Calculations on ordered W₀.₇₅Mo₀.₂₅Se₁.₅Te₀.₅ (Pmm2, #25) with rev-vdW-DF2 yield a theoretical direct band gap of 0.868 eV. Calculations on Cu₂ScInO₄ (R-3m, #166) with HSE06 yield a theoretical direct band gap of 2.844 eV, a VRH shear modulus G of 45.54 GPa, an E_Hill of 123.5 GPa, a second-order elastic constant C11 of 209.5 GPa, a second-order elastic constant C12 of 75.61 GPa and a second-order elastic constant C13 of 100.1 GPa. With HSE06, we obtain for HgInAsSe (R3m) (+2.25% shear strain between [1-100] and [11-20]) a theoretical direct band gap of 0.172 eV. Calculations on α-magnesium pyrovanadate (P2₁/c, #14) (-3% uniaxial strain along [010]) with r²SCAN yield a theoretical direct band gap of 3.575 eV. Calculations on PbN₃Br (P2₁/m, #11) with evGW0@PBEsol yield a theoretical direct band gap of 4.178 eV and an optical transition energy (median) of 6.465 eV. With LDA, we obtain for InB₃N₄ (Amm2, #38) (+1.5% biaxial strain in the (010) plane, other dimensions held) a theoretical direct band gap of 0.786 eV. Calculations on C₂N₂S (Cmce, #64) (on the lattice of C2N2Se) with rVV10 yield a theoretical direct band gap of 3.682 eV. Calculations on In3AlP2Sb2 (Amm2) (+2% uniaxial strain along [100], other dimensions held) with r²SCAN yield a theoretical direct band gap of 0.243 eV. With HSE06, we obtain for CdZrN2 (P3m1) (on the lattice of ZnZrN2) a theoretical direct band gap of 3.200 eV, a directional harmonic mean hole mass ⟨1/m_h*⟩⁻¹ of 0.464 m_e, a second-order elastic constant C11 of 454.4 GPa, a second-order elastic constant C12 of 197.2 GPa, a second-order elastic constant C13 of 210.5 GPa and a second-order elastic constant C33 of 461.1 GPa. Calculations on Ti2Fe2Co2AlGa (P-4m2) (on the lattice of Ti2Fe2Ir2AlGa) with HSEsol yield a theoretical direct band gap of 1.109 eV. Calculations on GaS (gallium(II) sulfide) (R-3m, #166) (+2% biaxial strain in the (10-10) plane) with MN12-SX yield a theoretical direct band gap of 2.591 eV. Experimentally, GaS (3-layer polytype, R-3m) has a band gap of 2.55 eV (film, room-temperature photoluminescence). Calculations on RbCuWO₄ (I-4, #82) (+1.5% biaxial strain in the (001) plane) with LDA yield a theoretical direct band gap of 2.191 eV. Calculations on MgTiCl₆ (R-3, #148) with SCAN yield a theoretical direct band gap of 2.350 eV. With HSE06, we obtain for Ca3FeNb2O9 (P-3m1) (at 12 GPa) (remark: doubtful: a missing or small moment may come from starting with too little spin, or none) a theoretical direct band gap of 2.283 eV and a maximum atom-resolved spin moment of 0.000 μB. Calculations on BaCu2O4 (I41/a) with HSE06 yield a theoretical direct band gap of 2.183 eV. With HSE06, we obtain for ordered Rb₀.₅Na₀.₅PbSb₀.₂₅As₀.₇₅ (Cm, #8) (+2% biaxial strain in the (001) plane, other dimensions held) a theoretical direct band gap of 0.897 eV, a directional harmonic mean hole mass ⟨1/m_h*⟩⁻¹ of 0.396 m_e, an E_strained − E_unstrained of 4.038 meV atom⁻¹ and a half-trace of the in-plane stress tensor (compression negative) of 0.911 GPa. Calculations on ordered In₀.₂Ga₀.₈N (Cm, #8) (at 3 GPa) with HSE06 yield a theoretical direct band gap of 2.309 eV. Experiment gives In0.2Ga0.8N (alloy, P63mc) a band gap of 2.4 eV (film, 298 K, n-type, corrected for Fermi energy using interpolated electron mass, resonant Raman scattering). With HSE06+D3, we obtain for ZrS₂I₂ (P-1, #2) a theoretical direct band gap of 2.219 eV. Calculations on Mg4ZnS5 (R3m) with HSE06 yield a theoretical direct band gap of 3.929 eV. With HSE06@PBE, we obtain for a 2D sheet of GeSb₂Te₄ (GST124) (-1% uniaxial strain along a shortest lattice vector) a theoretical direct band gap of 0.775 eV. Calculations on tetragonal zinc phosphide (at 5 GPa) with HSE06 yield a theoretical direct band gap of 1.195 eV. As measured, Zn3P2 (P42/nmc) at ambient pressure has a band gap of 1.5 eV. Calculations on orthorhombic magnesium silicon nitride (Pna2₁, #33) (at 4 GPa) with HSE06 yield a theoretical direct band gap of 6.255 eV and an optical transition energy (median) of 11.13 eV. Experimentally, MgSiN2 (Pna21) has a smallest direct gap of 6.35 eV (film, optical transmittance). With PBEsol0, we obtain for WO3 (Pbcn) (+3.6% uniaxial strain along [001]) a theoretical direct band gap of 3.456 eV. In experiments on unstrained WO3 (P21/c), the smallest direct gap is 3.5 eV (direct optical gap, photoelectrochemical). With PBEsol, we obtain for LaHfSbO6 (P312) (-0.5% biaxial strain in the (11-20) plane) a theoretical direct band gap of 3.386 eV. Calculations on MgSn₅O₆ (P4mm, #99) with HSE06@PBE yield a theoretical direct band gap of 1.988 eV. With PBEsol, we obtain for polar orthorhombic hafnium oxide (Pca2₁, #29) (-2.25% uniaxial strain along [001]) a theoretical direct band gap of 4.596 eV. In the lab, unstrained HfO2 (phase not stated) shows a smallest direct gap of 5.9 eV. Calculations on Mg₂Cd₅Te₇ (R3m, #160) (+0.75% biaxial strain in the (0001) plane) with HSE06 yield a theoretical direct band gap of 1.817 eV, an E_strained − E_unstrained of 0.726 meV atom⁻¹ and a half-trace of the in-plane stress tensor (compression negative) of 0.531 GPa. Calculations on Mg₂SiO₄ (magnesium orthosilicate) (P-3m1, #164) (-2.4% biaxial strain in the (0001) plane) with HSE06 yield a theoretical direct band gap of 6.896 eV, a directional harmonic mean hole mass ⟨1/m_h*⟩⁻¹ of 3.644 m_e, an E_strained − E_unstrained of 10.10 meV atom⁻¹ and a half-trace of the in-plane stress tensor (compression negative) of -6.562 GPa. Experiment gives unstrained Mg2SiO4 (forsterite, Pnma) a band gap of 8.4 eV (single crystal). Calculations on XeF2 (I4/mmm) (+1.5% uniaxial strain along [001], other dimensions held) with LDA yield a theoretical direct band gap of 2.219 eV. With B1WC, we obtain for HfSn₂PtS₈ (P3m1, #156) (+3.6% biaxial strain in the (0001) plane) a theoretical direct band gap of 2.155 eV and an optical transition energy (median) of 5.323 eV. With MS2, we obtain for PbGe₂Si₅ (Pmm2, #25) a theoretical direct band gap of 0.523 eV. With r²SCAN+D3(BJ), we obtain for C4H5N3Se (P-1) (at 4.5 GPa) a theoretical direct band gap of 3.238 eV.